Q: What does DD-r²SCANH with spin-orbit coupling give for BiAgP2Se6 in P312?
A: The theoretical E_gap is 1.94 eV.
When BiAgP2Se6 (R-3) is measured, the band gap is 1.44 eV (single crystal, optical transmission).

Q: What does r²SCAN give for TlBa2CuO4 in P4/mmm?
A: The calculated density is 6.66 g cm⁻³, the energy relative to competing phases is 95 meV per atom and the E_coh is 4.43 eV atom⁻¹.

Q: What does r²SCAN+rVV10 give for PbCsH3 in Pm-3m?
A: The calculated density is 5.87 g cm⁻³, the energy relative to competing phases is 171 meV per atom, the E_coh is 2.17 eV atom⁻¹ and the density of states at the Fermi level is 0.01 per eV per atom.

Q: What does r²SCAN give for PbAgLi2 in Fm-3m?
A: The net magnetic moment μ is 0.00 μ_B/atom.

Task: estimate the GGA-PBEsol result for La2YGa2 in P4/mbm.
Answer: average volume per atom 27.4 Å³ per atom

Q: What does r²SCAN give for Cu41Ni10Zr12Sc2 in P-6?
A: The G is 53 GPa and the elastic modulus is 142 GPa.

Q: What does HSE give for V2CeSrO8 in I-4m2?
A: The theoretical E_gap is 3.07 eV.

Q: What does r²SCAN give for gamma'-molybdenum monocarbide?
A: The theoretical E_gap is 0.00 eV.
In experiments on MoC (phase not stated), the band gap is 0 eV (a metal, no gap).

Task: estimate the r²SCAN result for InRh2Sc in P4/mmm.
Answer: phonon-limited resistivity along the most conductive direction at 300 K 10.87 micro-ohm cm, resistivity anisotropy ρ_max/ρ_min 14.10, phonon-limited resistivity at 77 K from the Ziman formula (r2SCAN) 2.59 micro-ohm cm, temperature coefficient of the phonon-limited resistivity at 300 K in r2SCAN 0.36 % per K, r2SCAN Drude scattering time τ at 300 K 26.2 fs and plasma energy ħω_p (r2SCAN) 3.45 eV

Q: What does r²SCAN give for B20-type rhodium germanide?
A: The theoretical E_gap is 0.00 eV.
As measured, it has a band gap of 0 eV (metallic, no gap).

Task: estimate the PBEsol, quasi-harmonic to first order result for LiRh2P in Fm-3m.
Answer: direction-averaged linear CTE at 300 K from PBEsol 12.0 10⁻⁶/K, mean linear CTE (300–1000 K, PBEsol) 13.2 10⁻⁶/K, thermodynamic Gruneisen parameter γ_th from PBEsol at T = 300 K 2.43 and isochoric thermal pressure coefficient at 300 K calculated with the PBEsol functional 7.56 MPa/K

Task: estimate the r²SCAN result for BiTaO4 (bismuth tantalate) in Pnna.
Answer: average volume per atom 13.9 Å³ per atom
Experiment gives it a volume of 13.72 Å³/atom (diffraction).

Task: estimate the rev-vdW-DF2 result for PI3 (phosphorus triiodide) in P6_3cm.
Answer: calculated density 4.46 g cm⁻³
Measurements on PI3 (hexagonal, P63) find a density of 4.18 g/cm³ (X-ray density).

Q: What does r²SCAN give for NaSbBr2F2 in P-1?
A: The high-frequency dielectric constant ε_∞ (r2SCAN) is 3.55.

Q: What does r²SCAN+rVV10, averaged at 300 K give for Cd3SbI3 in Pm?
A: The average hole effective mass is 0.34 m0.

Q: What does G0W0 with the Bethe-Salpeter equation (from r²SCAN) give for KGeBrCl2 in Pnma?
A: The theoretical optical band gap (G0W0-BSE) is 4.20 eV, the lowest G₀W₀-BSE excitation energy at Q = 0 is 4.27 eV and the theoretical exciton binding energy included in the optical gap is 1.01 eV.

Task: estimate the r²SCAN result for Ga7Si2P7 in Pmm2.
Answer: net magnetic moment μ 0.00 μ_B/atom

Q: What does r²SCAN+rVV10 give for KVF6 in R-3?
A: The calculated density is 3.19 g cm⁻³, the energy relative to competing phases is -115 meV per atom and the E_coh is 4.52 eV atom⁻¹.

Q: What does r²SCAN give for La7Al in P4/mmm?
A: The theoretical E_gap is 0.00 eV.

Task: estimate the r²SCAN result for LuNa2RbF6 in P4_2.
Answer: net magnetic moment μ 0.00 μ_B/atom

Task: estimate the r²SCAN result for β-dicalcium silicate.
Answer: optical dielectric constant 3.10, frequency of the lowest-lying optical mode 101 cm^-1, max. Gamma-point phonon frequency (incl. LO/TO splitting) 1059 cm^-1 and 1/ε_∞ − 1/ε_0 0.240

Q: What does r²SCAN give for Zn5Se4I2 in P-4m2?
A: The electron DOS mass is 0.18 m0, the electron effective mass in the lightest direction is 0.18 m0, the heaviest principal electron mass is 0.22 m0, the interband spacing to the next-higher band at the electron band edge is 1.25 eV, the DOS effective mass m_d* for holes is 4.15 m0 and the hole effective mass in the lightest direction is 0.90 m0.

Task: estimate the r²SCAN result for PaRuSn in C2/m.
Answer: Fermi velocity v_F 1.62 10⁵ m/s

Q: What does r²SCAN give for CaTaO3(OH) in Pc?
A: The low-frequency dielectric constant is 28.5.

Task: estimate the r²SCAN+rVV10, from the Fermi surface result for SnGaSr2 in Amm2.
Answer: average Drude plasma frequency 2.18 eV

Q: What does r²SCAN give for GeBr5Cl in P1?
A: The principal component of the electric field gradient at the chlorine nucleus is 45.12 10²¹ V/m², the EFG asymmetry parameter η at Cl is 0.01, the ³⁵Cl NQR frequency is 44.56 MHz and the ³⁵Cl quadrupolar coupling constant C_Q is 89.13 MHz.

Task: estimate the r²SCAN, of the electrons alone, at long wavelengths result for Re2WRb4O12 in I-42d.
Answer: refractive index 1.533 and birefringence Δn 0.012

Q: What does r²SCAN give for Pd12La4Sb in Im-3m?
A: The net magnetic moment μ is 0.00 μ_B/atom.

Task: estimate the r²SCAN result for AgVO3 (silver metavanadate) in R3c.
Answer: average volume per atom 11.2 Å³ per atom
In the lab, AgVO3 (C2/c) shows a volume of 14.08 Å³/atom (diffraction).

Q: What does r²SCAN+rVV10 give for AuI2Br in P4_12_12?
A: The calculated density is 6.51 g cm⁻³, the energy relative to competing phases is 14 meV per atom and the E_coh is 2.13 eV atom⁻¹.

Task: estimate the r²SCAN, of the electrons alone, at long wavelengths result for Cs2ZrSeCl4 in P4mm.
Answer: refractive index 1.809 and birefringence Δn 0.477

Q: What does r²SCAN+rVV10 give for PtK2Te2 in Immm?
A: The net magnetic moment μ is 0.00 μ_B/atom.